Simulation summary

## trigonal CsSbP2O8 (P-3), [0001] axis strained uniaxially by -0.8%
HSE06@PBE results
calculated VBM–CBM gap: 5.1 eV

## tetragonal ZnIn2Se4 (I-4), (001)-plane biaxial strain: +1.5%
DFT (PBEsol) results
calculated VBM–CBM gap: 1.0 eV
experiment: unstrained ZnIn2Se4 (I-4): band gap 1.82 eV

## monoclinic Zn2SeTe (P2)
DFT (LDA) results
calculated VBM–CBM gap: 0.4 eV
experiment: ZnSe0.5Te0.5 (alloy, F-43m): band gap 2.3 eV

## Co2Pd (Immm), +1.5% biaxial strain in the (001) plane
DFT (PBE) results
calculated VBM–CBM gap: 0.0 eV

## tetragonal SiSe2 (I-42d), fixed SiS2 cell
HSE06@PBE results
calculated VBM–CBM gap: 2.1 eV
experiment: unstrained SiSe2 (phase not stated): band gap 2.4 eV

## tetragonal GeWO5 (I4mm), fixed SnWO5 cell
rSCAN results
calculated VBM–CBM gap: 1.4 eV

## tetragonal Pb3S2Se (I4/mmm), (001)-plane biaxial strain: +1%
DFT (PBE) results
calculated VBM–CBM gap: 0.3 eV

## trigonal Na2Li2TeSe3 (P3m1), pressurized to 1 GPa
hybrid DFT (HSE06) results
calculated VBM–CBM gap: 0.9 eV

## orthorhombic MnCoF4 (Cmmm)
MS2 results
calculated VBM–CBM gap: 1.5 eV

## HfZrSi3 (Cc), -1.2% biaxial strain in the (001) plane
DFT (r2SCAN) results
calculated VBM–CBM gap: 0.0 eV

## hexagonal CsBa2PBr2 (P-6m2)
PBEsol+D3(BJ) results
calculated VBM–CBM gap: 1.1 eV

## cubic Cs2LiInCl6 (Fm-3m)
DFT (PBEsol) results
calculated VBM–CBM gap: 2.9 eV